r²SCAN gives TaPt2Pd(001) in Pmmn (t_film = 14.5 Å) a surface energy of 1.92 J/m².
GGA-PBEsol predicts that La6SiP2S3 in C2/m (remark: doubtful: it relaxed to a cell whose proportions differ from the given one's by over 8%) has a density of states within about 0.4 eV of the Fermi level of 0.353 states/eV per atom.
r²SCAN predicts that Sc2Se(100) in Pnma (t_film = 3.6 Å) has a work function of 3.46 eV.
HSE predicts that CuCd2InSe4(010) in Cm (t_film = 8.4 Å) has a computed band gap of 1.71 eV. In experiments on bulk CuCd2InSe4 (alloy, F-43m), the band gap is 1.05 eV.
HSE gives Ba2Sn3O8(110) in C2/m (t_film = 11.4 Å) an ionization potential of 5.89 eV.
HSE gives a neutral P vacancy (site 1 of 3) in In5GaP6 in C2 (36-atom cell) (remark: doubtful: the moment doesn't fit the electron count, so bands are partly filled on this k-mesh) a computed widest gap near the Fermi level of 0.621 eV, a computed gap between filled and empty levels of 0.000 eV, a net spin moment of the cell of 0.750 μB and a largest spin moment on one atom of 0.055 μB.
GGA-PBEsol gives ZrIr2Pt in P4/mmm a density of states within about 0.4 eV of the Fermi level of 0.534 states/eV per atom.
rVV10 gives a two-dimensional structure of neodymium tritelluride in Cmcm (1 monolayer) a largest spin moment on one atom of 3.148 μB.
HSE predicts that In2Al in C2/c has a computed band gap of 0.00 eV.
r²SCAN gives the (10-11) surface of Rh2NiAl4 in R-3m (14.1 Å film) a mean distance to the nearest neighbour of 2.458 Å, a distance between the film's outermost nuclei of 12.96 Å and a shortest distance between two atoms of 2.397 Å.
r2SCAN+SOC gives a lead-for-tin substitution (Pb_Sn) in Pd2CuSn in P4/mmm (site fraction 1/8) a density of states within about 0.4 eV of the Fermi level of 0.400 states/eV per atom.
r²SCAN gives Ca2ZnGa6 in C2/m a lattice constant a of 10.25 Å, a lattice constant b of 5.902 Å and a lattice constant c of 6.097 Å.